Crystal & Space group & Case & Method & Remark & Result & experimental value \\
\hline
B$_2$AsN & P$\bar{4}$m2 & under 4 GPa pressure & GFN1-xTB (tight binding) & - & calculated band gap 2.1 eV & - \\
VS2 & P63/mmc & - & r2SCAN+D3(BJ) & - & density of states within about 0.4 eV of the Fermi level 0.395 states/eV per atom; spin polarisation near the Fermi level 1.14 %; largest spin moment on one atom 0.954 μB & - \\
NiAs-type AlAs & P6$_3$/mmc & under uniaxial strain of +1% in the [0001] direction & DFT (LDA) & - & volume 18 Å³/atom & unstrained AlAs (F-43m): volume 22.67 Å³/atom (diffraction) \\
NaCaIrH6 & F-43m & - & N12 & without LO-TO splitting & top optical phonon 2083 cm-1 & - \\
Cs$_2$TaOBr$_5$ & I4mm & - & DFT-r2SCAN & - & hole mass (harmonic mean over directions) 1.316 m_e; highest zone-centre vibration of the computed cell 936.8 cm⁻¹ & - \\
V-Ru-Ir compound VRuIr$_6$ & P4/mmm & - & DFT-HSE06 & - & volume 14 Å³/atom & - \\
SrPbSO$_6$ & P312 & - & DFT-PBEsol & without LO-TO splitting & top optical phonon 700 cm-1 & - \\
ordered Hf$_{0.5}$Zr$_{0.5}$O$_2$ & I$\bar{4}$m2 & - & DFT-r2SCAN & - & calculated smallest direct gap 4.845 eV & - \\
LaAlS$_2$ (lanthanum aluminum sulfide) & P2$_1$/m & - & PET-MAD-S 1.6+D3(BJ) (machine-learned potential) & - & shear modulus (Hill average) 39.18 GPa; Young's modulus (Hill average) 96.19 GPa; highest zone-centre vibration of the computed cell 405.9 cm⁻¹; Poisson's ratio (Hill average) 0.227; longitudinal speed of sound in a polycrystal 4.980 km/s; transverse speed of sound in a polycrystal 2.958 km/s & - \\
HfTa2Ti3N6 & P-6m2 & - & DFT-HSE06 & - & calculated band gap 0.0 eV & - \\
ordered Hg$_{0.4}$Zn$_{0.6}$S & R3m & +2% strain along [11$\bar{2}$0], no Poisson relaxation & DFT-r2SCAN & - & energy relative to the unstrained cell 2.585 meV/atom; uniaxial stress, positive in tension 1.854 GPa & - \\
zinc-blende GaN & - & sheared by +1.2% between the [110] and [001] axes & PBEsol on HSE06 bands with spin–orbit coupling & - & electron mobility at 300 K (mean over directions) 2114 cm²/(V s); hole mobility at 300 K (mean over directions) 116.8 cm²/(V s) & unstrained GaN (zincblende, F-43m): hole mobility 350 cm²/(V s) (300 K); unstrained GaN (β, F-43m): electron mobility 760 cm²/(V s) (300 K, Hall mobility, relatively pure samples) \\
Mn-Mo compound Mn$_5$Mo & C2/m & - & PET-OMat-S (machine-learned potential) & - & bulk modulus 147 GPa & - \\
Mg-Ti-Sn compound Mg$_2$TiSn & P4/mmm & - & AM05 & - & density of states within about 0.2 eV of the Fermi level 0.621 states/eV per atom; mean Fermi velocity 3.756 10⁵ m/s & - \\
ZrGe5O3 & P31m & - & DFT-HSE06 & - & calculated band gap 0.0 eV & - \\
Ag$_2$GaBO$_4$ & I$\bar{4}$ & (001) in-plane biaxial strain of +1.5% & DFT-PBEsol & - & lowest optical phonon at the zone centre (negative if imaginary) 54.90 cm⁻¹ & - \\
Cu2CdGeSe3Te & Cm & - & HSEsol & - & calculated band gap 0.8 eV & - \\
Pb$_2$HgSeTe$_2$ & Imm2 & - & PET-OMat-S (machine-learned potential) & - & volume 32 Å³/atom & - \\
W$_4$MoC$_4$ (tungsten molybdenum carbide) & I4/m & in the unit cell of Ta$_4$MoC$_4$ & DFT-HSE06 & - & density of states within about 0.2 eV of the Fermi level 0.390 states/eV per atom & - \\
Hf3TiS8 & R-3m & - & DFT-PBEsol & - & volume 21 Å³/atom & - \\
Nb-Ag compound Nb$_2$Ag & Fmmm & in the unit cell of Nb$_2$Cu & DFT-PBEsol & - & calculated band gap 0.0 eV & - \\
Zn$_2$GeO$_4$ & Imma & - & DFT-PBEsol & doubtful & mean electronic relative permittivity 4.635; long-wavelength refractive index (mean over directions) 2.153 & Zn2GeO4 (R-3): refractive index 1.802 (at 589 nm, greatest principal value) \\
Ag-Sc-Zr compound AgScZr$_2$ & P4mm & - & AM05 & - & volume 21 Å³/atom & - \\
ordered AlAs$_{0.5}$Sb$_{0.5}$ & P$\bar{4}$m2 & under uniaxial strain of -1% in the [110] direction & PBEsol+D3(BJ) & - & energy relative to the unstrained cell 0.498 meV/atom; uniaxial stress, positive in tension -0.596 GPa & - \\
CdZnGe$_2$Bi$_4$ & I$\bar{4}$ & - & DFT (LDA) & - & density of states within about 0.2 eV of the Fermi level 0.146 states/eV per atom; shear modulus (Hill average) 18.23 GPa; Young's modulus (Hill average) 48.22 GPa; elastic constant C11 61.64 GPa; elastic constant C12 37.82 GPa; elastic constant C13 37.02 GPa & - \\
B1 CsF & - & under uniaxial strain of -0.8% in the [001] direction & DFT (LDA) & - & mean electron mass 0.40 m_e & - \\
YSH & P6$_3$/mmc & - & PET-OMat-S (machine-learned potential) & - & volume 15 Å³/atom & - \\
WTiSiGe$_3$ & C2 & - & DFT-r2SCAN & - & electron-phonon coupling constant λ 0.438; electrons' mean free path at 300 K 5.057 nm & - \\
Mg2Zn3STe4 & R3m & - & DFT (LDA) & - & calculated band gap 0.5 eV & - \\
Pb$_2$CaSrTeSeS$_2$ & Pm, No. 6 & - & PET-OMat-S (machine-learned potential) & - & transverse speed of sound in a polycrystal 2.056 km/s; elastic Debye temperature 219.4 K & - \\
SrAsH & P21/m & - & MGGAC & - & hole mass (harmonic mean over directions) 0.352 m_e & - \\
Al$_5$N$_2$P$_2$As & R3m & under uniaxial strain of -3% in the [1$\bar{1}$00] direction & DFT-PBEsol & - & density of states within about 0.2 eV of the Fermi level 0.085 states/eV per atom; energy relative to the unstrained cell 5.158 meV/atom; uniaxial stress, positive in tension -3.457 GPa & - \\